First-principles data

| compound | space group | system | functional | result | observed |
|---|---|---|---|---|---|
| Sn2ZrSe6 | R-3 | -3.6% biaxial strain in the (0001) plane | r2SCAN-L | computed lowest direct band-gap energy E_dir 0.841 eV | - |
| orthorhombic ZnSiN2 | - | - | HSE06 | computed lowest direct band-gap energy E_dir 5.203 eV | - |
| CaSnS2 | P21/m | on the lattice of SrSnS2 | HSE06 | computed lowest direct band-gap energy E_dir 1.047 eV | - |
| tetragonal Ba2TlNbO6 | I4/m | - | r2SCAN0+SOC | computed lowest direct band-gap energy E_dir 5.256 eV | - |
| Be2Zn2TeSe3 | Pm | +1% biaxial strain in the (100) plane | HSE12 | computed lowest direct band-gap energy E_dir 2.623 eV; energy relative to the unstrained structure 1.910 meV atom⁻¹; average in-plane stress (tensile positive) 1.421 GPa | - |
| tetragonal Cs2CdO2 | I4/mmm | - | LDA | computed lowest direct band-gap energy E_dir 1.949 eV | - |
| Y2H2SeS3 | Pm | - | DD-r2SCANH | computed lowest direct band-gap energy E_dir 3.957 eV | - |
| orthorhombic ordered Sn0.2Si0.8 | Imm2 | - | LDA | computed lowest direct band-gap energy E_dir 0.456 eV | - |
| orthorhombic AgCu2PS4 | Pmn2_1 | +0.8% uniaxial strain along [010] | evGW@r2SCAN | computed lowest direct band-gap energy E_dir 2.287 eV | - |
| monoclinic HgGa2PbCl4 | C2/m | - | HSE06 | computed lowest direct band-gap energy E_dir 2.954 eV; direction-averaged hole mass mh (harmonic mean) 0.696 m_0 | - |
| 1T-HfSe2 | - | - | r2SCAN+rVV10 | computed lowest direct band-gap energy E_dir 1.782 eV | smallest direct gap = 2.02 eV (1T, reflectivity) |
| tetragonal KLiS | P4/nmm | - | LDA | computed lowest direct band-gap energy E_dir 3.300 eV | - |